{"formula": "KAlO2", "sg": "I-42d", "lab value": "KAlO2 (Pbca): volume 14.35 Å³/atom (diffraction)", "xc": "MS1", "atomic volume [Å³ per atom]": 14.7}
{"formula": "Zn3SSeTe", "sg": "Cm", "case": "+1.12% shear, axes [001] and [010]", "xc": "MVS", "theoretical smallest direct gap [eV]": 2.474}
{"formula": "NiAs-type ScTe", "sg": "P63/mmc", "xc": "PBEsol", "elastic stiffness constant C13 [GPa]": 66.74, "elastic stiffness constant C33 [GPa]": 109.2, "elastic stiffness constant C44 [GPa]": 68.35, "Hill-averaged Poisson ratio": 0.282, "polycrystalline longitudinal sound velocity [km s⁻¹]": 4.499, "vt (polycrystal) [km s⁻¹]": 2.477}
{"formula": "SrZrP2O8", "sg": "P-3", "xc": "SevenNet-l3i5 (machine-learned potential)", "compression modulus [GPa]": 68}
{"formula": "Ti3Au", "sg": "P4/mmm", "case": "in the unit cell of Ti3Cu", "xc": "LDA", "density of states within about 0.2 eV of the Fermi energy [states/eV per atom]": 0.912, "average Fermi velocity [10⁵ m/s]": 2.197}
{"formula": "Tm2In", "sg": "P6_3/mmc", "case": "under 4 GPa pressure", "xc": "HISS", "theoretical E_gap [eV]": 0.00}
{"formula": "Ti3Pd5", "sg": "P4/mmm", "case": "(001) in-plane biaxial strain of +3%, no out-of-plane cell relaxation", "xc": "PBEsol+DMFT", "theoretical E_gap [eV]": 0.00}
{"formula": "TiVRuC", "sg": "P-3m1", "xc": "optB86b-vdW", "atomic volume [Å³ per atom]": 11.9}